First-principles data

formula	symmetry	case	experiment	theory	remark	result
Ta5NbC6	No. 47	-	-	RPBE	doubtful: it includes the strain energy of another functional's geometry	formation energy per atom -0.60 eV/atom
FeCoSi4	R-3m	-	-	WC	-	density of electronic states g(E) within roughly 0.4 eV on either side of the Fermi level 0.573 states/eV per atom
Cd3Be3SSe5	No. 156	-	-	MACE-MPA-0+D3(BJ) (machine-learned potential)	-	lowest ω_opt(Γ) (< 0 if imaginary) 15.44 cm⁻¹
Sr6GaN5	No. 193	under biaxial strain of +3% in the (0001) plane	-	DFT (PBEsol)	-	calculated band-gap energy 0.33 eV
lithium hexachloroniobate	No. 148	-	-	DFT-LDA	-	direction-averaged hole mass mh (harmonic mean) 1.068 m0
Sc4InN5	No. 166	under biaxial strain of +0.8% in the (0001) plane	-	PET-MAD-S 1.6+D3(BJ) (machine-learned potential)	-	volume 11.5 Å3/atom
ilmenite-type MgSnO3	R-3	+0.75% uniaxial strain along [0001]	-	SevenNet-0 (machine-learned potential)	-	E_strain 0.325 meV per atom; applied uniaxial stress (σ > 0 for tension) 1.195 GPa
silver chromium diselenide	No. 160	FM state	AgCrSe2 (ordered layered phase, R3m): band gap = 0.5 eV (single crystal, optical conductivity from reflectivity)	HSE03	-	calculated band-gap energy 0.84 eV
Au2ZnSnS4	No. 121	-	-	PET-MAD-S 1.6 (machine-learned potential)	-	formation energy per atom -0.33 eV/atom
HfSiC2	No. 156	under biaxial strain of -1% in the (11-20) plane	-	DFT (PBE)	-	CBM effective mass 0.55 m0
C36 TiCo2	No. 194	[0001] axis strained uniaxially by +2%	-	DFT (PBEsol)	-	density of electronic states g(E) within roughly 0.4 eV on either side of the Fermi level 1.405 states/eV per atom; spin polarization ratio near the Fermi energy -10.68 %; maximum site-projected spin moment 0.437 μB; E_strain 4.720 meV per atom; applied uniaxial stress (σ > 0 for tension) 6.250 GPa
Ag2CuIn	No. 156	-	-	RPBE	-	formation energy per atom 0.11 eV/atom